First-principles data

Compound  Space group  System  Functional  Remark  Result  observed
GdCoGe2  Cmcm  -  r2SCAN  -  largest local moment 7.07 Bohr magnetons; magnetisation μ0M 0.00 T; unsigned degree of spin polarisation at EF 0.00 %; energetic preference for ferromagnetism over the lowest-lying alternative ordering -9 meV per magnetic atom  -
Zn3MoN4  Pmn21  -  the study of doping limits (r2SCAN, against HSE06's band edges)  -  upper limit of the Fermi level under n-type doping, measured down from the CBM 0.05 eV; EF − EV at the p-type doping limit 0.99 eV; max(n-type doping limit below CBM, p-type doping limit above VBM) 0.99 eV  -
Ca2GeO4  I41/acd  -  r2SCAN  -  average volume per atom 12 Å³/atom  Ca2GeO4 (Pnma): volume = 14.46 Å³/atom (295 K, diffraction)
Fe4Ti2O9  P1  -  r2SCAN+U  -  K0 191 GPa  -
Zr3Si  P42/n  (310) slab  r2SCAN+rVV10  -  surface energy σ 2.2 J/m²  -
Cu2CdGeTeS3  Cm  (010) surface  RPBE  -  H adsorption energy (RPBE) 0.48 eV  -
Ca6SnO8  Fm-3m  -  a hybrid's calculation of manganese's light (HSE06 ΔSCF on r2SCAN+U's structure, scaled to measurement)  -  Mn²⁺ emission energy 2.114 eV  -
Pb3TiO6  C2/m  -  r2SCAN+rVV10  -  E_form -1.8 eV per atom  -
Sc5HfN6  C2/m  -  r2SCAN  -  average volume per atom 11 Å³/atom  -
BaPtSi2  Pmmn  point defect O_i  r2SCAN  -  E_bind (single O interstitial) 4.35 eV; V(host + one O atom) − V(host) 9.2 Å^3; difference in total cell magnetic moment (with minus without one interstitial O atom) 0.00 Bohr magnetons  -
CuTi2O5  C2/c  -  r2SCAN+U  -  D_calc 4.68 g/cc; energy above the convex hull of competing phases 57 meV atom⁻¹  -
Ni4HgSb12  Im-3  -  r2SCAN+rVV10  -  average volume per atom 23 Å³/atom  -
Rb2Bi4Se7  P21/m  (101) slab  r2SCAN  perhaps lowered by a distortion  surface energy σ 0.2 J/m²  -
Ti5Rh6Ge  P2/m  -  r2SCAN  -  D_calc 8.86 g/cc; energy above the convex hull of competing phases 23 meV atom⁻¹; E_coh 5.81 eV per atom; D(EF) 0.35 per eV per atom  -
Hg8Cd7WTe8S8  P1  -  r2SCAN+rVV10  -  net magnetization 0.1 μ_B/atom  -
La3Hg  Pm-3m  -  r2SCAN, for its lowest face  -  surface energy 0.74 J/m²; work function Φ 2.80 eV  -